Calculated properties

## beta-SrSi2 (I41/amd), (110) surface, 10.9 Å film
r2SCAN+D4 results
remark: doubtful: it includes the strain energy of another functional's geometry
specific surface energy: 0.82 J/m^2

## MnAl (P4/mmm, #123), (110)-oriented surface, 3.9 Å thick film
PBEsol results
total magnetic moment per atom: 1.26 μ_B/atom

## MgZn3S4 (P3m1, #156), (11-20)-oriented surface, 9.6 Å thick film
PBEsol results
specific surface energy: 0.49 J/m^2

## In5P3Sb2 (R3m, #160), (11-20)-oriented surface, 6.5 Å thick film
PBEsol results
theoretical smallest valence-to-conduction band gap at the same k-point: 0.502 eV

## 2H-SiGe, (10-10)-oriented surface, 16.9 Å thick hydrogen-passivated film
PBE results
electron affinity (EA): 3.66 eV

## Ga2TeSe (P63mc, #186), 2D form, 1-layer-thick film
PBE+D3(BJ) results
remark: doubtful
electron affinity (EA): 3.81 eV

## rhombohedral BiFeO3, neutral vacant Bi site (Va_Bi), supercell of 30 atoms
LAK results
net spin magnetic moment per cell: 1 μB
highest spin moment of any atom: 4.015 μB

## ZnSiN2 (R3m)
PBE results
unit cell dimension a: 3.083 angstrom
c: 15.67 angstrom
density: 4.690 g/cm^3
avg. NN distance rNN: 1.789 angstrom
minimum interatomic distance: 1.657 angstrom

## orthorhombic GeS (Pnma, #62), 2D form, 1-layer-thick film
LDA results
electron affinity (EA): 3.66 eV
observed: GeS (Pnma): electron affinity 4.11 eV (photoemission ionisation energy minus band gap)

## Y3Al2InN6 (P31m, #157), neutral native N interstitial (N_i), supercell of 36 atoms
PBEsol results
greatest distance moved by any host atom: 0.933 angstrom

## As2S3, 2D form
PBEsol results
unit cell dimension a: 4.119 angstrom
b-axis lattice constant: 11.39 angstrom
thickness t measured between outermost atomic centres: 2.683 angstrom

## K8Sn3SiO12 (Pm, #6)
SevenNet-0+D3(BJ) (machine-learned potential) results
volume per atom: 16.8 Å³ per atom

## Cu2Al3 (P-3m1, #164), (0001)-oriented surface, 10.0 Å thick film
PBEsol results
remark: doubtful
near-Fermi-level density of states (DOS, window half-width ≈ 0.2 eV): 0.374 states/eV per atom

## WO2 (P63/mmc, #194), neutral native W interstitial (W_i), supercell of 24 atoms
LDA results
net spin magnetic moment per cell: 0.000 μB
highest spin moment of any atom: 0.001 μB

## Sc2InGaO6 (R3, #146)
PBE0 results
theoretical band-gap energy: 5.47 eV

## In3NP2 (P3m1, #156)
PBEsol results
volume per atom: 21.9 Å³ per atom

## TiTaGe2Si2 (C2), (100) surface, 6.4 Å film
PBEsol results
avg. NN distance rNN: 2.567 angstrom
geometric slab thickness excluding atomic radii: 4.699 angstrom
minimum interatomic distance: 2.499 angstrom

## Ta2NbVO10 (Pm, #6)
PBEsol0 results
theoretical maximum bandgap in the neighbourhood of the Fermi energy: 3.500 eV
theoretical ε(lowest unoccupied) − ε(highest occupied): 3.500 eV

## MnCoFe5Ni (P4/mmm, #123)
PBEsol results
volume per atom: 10.9 Å³ per atom

## Ge2SiC (P-4m2, #115)
AM05 results
near-Fermi-level density of states (DOS, window half-width ≈ 0.4 eV): 0.078 states/eV per atom

## Zr2TiSi3O12 (P2, #3)
MACE-MPA-0 (machine-learned potential) results
K0: 55 GPa

## Pb4TeSe3 (Pm-3m)
LAK results
volume per atom: 33.0 Å³ per atom

## Sn2Ge2Te5Se3, 2D form
MACE-MPA-0 (machine-learned potential) results
mixing energy relative to isostructural SnGeSe4 and SnGeTe4 sheets: 18.09 meV per atom

## α-PbO2-type GeO2 (Pbcn), (100) surface, 8.8 Å film
PBE+D3 results
theoretical smallest valence-to-conduction band gap at the same k-point: 1.757 eV
observed: bulk GeO2 (rutile, P42/mnm): band gap 4.68 eV (10 K, optical absorption)